First-principles data

Calculations on ZnAl2O4 spinel (Fd-3m) with a learned potential, at 300 K with vibrations, on a structure that the potential relaxed and DFT didn't yield a volume at 300 K with vibrations by a learned potential of 9.44 Å³ per atom. As measured, ZnAl2O4 (Fd-3m) has a volume of 9.44 Å³/atom (diffraction).

With r²SCAN, we obtain for perovskite NdNiO3 (Pnma) (remark: 4f moments left out) a largest atomic moment of 0.97 μB, a magnetisation of 0.21 T, a size of the spin polarisation at Fermi level of 100 % and a lead of parallel spins over the best other order of 16 meV per magnetic atom. Experiment gives it an ordered moment of 0.8 μB (perovskite, for Nd, 0.2 K, small-moment Nd site).

Calculations on Ga3BN4 (Cm) with r²SCAN yield a formation energy of -0.56 eV per atom.

Calculations on InSiS3 (R-3) with HSE06 yield a magnetic moment of 0.00 μB per atom.

Calculations on AgInSnS4 (Imma) with r²SCAN yield a calculated least direct gap of 1.01 eV.

Calculations on TiV2O4 (Cmmm) (start: HSE06) with DFT (HSE06) yield a band gap of the HSE06 run from which G0W0 starts of 1.56 eV.

With r²SCAN, we obtain for Cr2Th3N6 (I4/mmm) a volume of 13.2 Å³ per atom.

With HSE06+D3, we obtain for Cu2CdSiTe2S2 (C2) a magnetic moment of 0.00 μB per atom.

Calculations on IrVI6 (P-31m) with r2SCAN+D4 yield a density of 5.90 g/cm³ and an energy above competing phases of 30 meV/atom.

Calculations on NiMnSc2O6 (P21/c) with r2SCAN+U yield a shear modulus of 95 GPa and a Young's modulus of 246 GPa.

With r2SCAN+U, we obtain for the (131) facet of Li5Ni2Fe5O12 (P2/m) a surface energy of 0.91 J/m².

With r²SCAN, we obtain for Mn3Ga2Al2 (I4/mmm) a formation energy of -0.20 eV per atom.

Calculations on Ba2PCl (R-3m) with HSE06, with r2SCAN's spin-orbit correction yield a calculated band gap in the cell of 1.93 eV.

Calculations on CrGa4 (Pnnm) (double counting: following, bands: pbesol, kelvin: 600) with PBEsol+DMFT at 600 K yield a magnetic ions' share of the states at the poorer edge of the gap by DMFT, taken as 0 if there is no gap or a wide band sets it of 0.00 %.

With r²SCAN, we obtain for the (012) facet of ZnBeSi2N4 (Pc) a surface energy of 2.29 J/m².

Calculations on ScHf4NbSi4 (Pm) with r²SCAN yield a shear modulus of 102 GPa and a Young's modulus of 249 GPa.

With r²SCAN, we obtain for the (103) surface of Hf3SiO8 (I-42m) a surface energy of 1.63 J/m².

Calculations on the (10-14) facet of magnesite (MgCO3) with r²SCAN yield an ionization energy of 7.10 eV.

With PBEsol, we obtain for chalcopyrite CuBSe2 a formation energy of -0.13 eV per atom.

Calculations on Zn5TeSe4 (P3m1) with r2SCAN+rVV10 yield a formation energy of -0.74 eV per atom.

With r²SCAN, we obtain for LaNi2Al3 (P6/mmm) a volume of 16.8 Å³ per atom. As measured, LaNi2Al3 (Cmcm) has a volume of 17.06 Å³/atom (diffraction).

With r²SCAN, we obtain for MnFe2B4 (Immm) a shear modulus of 170 GPa and a Young's modulus of 411 GPa.

Calculations on Tl4HfTe4 (R-3) with r2SCAN+rVV10 yield a magnetic moment of 0.00 μB per atom.

With r²SCAN, we obtain for the (101) facet of Fe8Co2Ga (C2/m) a work function of 3.89 eV.

Calculations on the (10-10) surface of alpha-Si3N4 (P31c) with r2SCAN+rVV10 yield a surface energy of 3.20 J/m². Measurements on Si3N4 (phase not stated) find a mean surface energy of 1.8 J/m² (clean powder surface).

With r2SCAN+rVV10, we obtain for Sr2PbO4-type Cd2SnO4 a shear modulus of 54 GPa and a Young's modulus of 146 GPa.

Calculations on BaBeF4 (Pnma) with r2SCAN+rVV10 yield a magnetic moment of 0.00 μB per atom.

With r2SCAN+rVV10, we obtain for Mn3Si2Se6 (P-31c) a magnetic moment of 0.45 μB per atom.

Calculations on the (010) facet of Mn2Fe3Al (Cmmm) with r²SCAN yield a surface energy of 2.29 J/m².

Calculations on Co2P-type MnFeP with r²SCAN yield a formation energy of -0.50 eV per atom.

Calculations on the (10-10) facet of Li3FeSi2O7 (P6_3) with r²SCAN (remark: may be polar) yield a surface energy of 0.94 J/m².

Calculations on primitive tetragonal YRh4B4 with r²SCAN yield a shear modulus of 103 GPa and a Young's modulus of 270 GPa.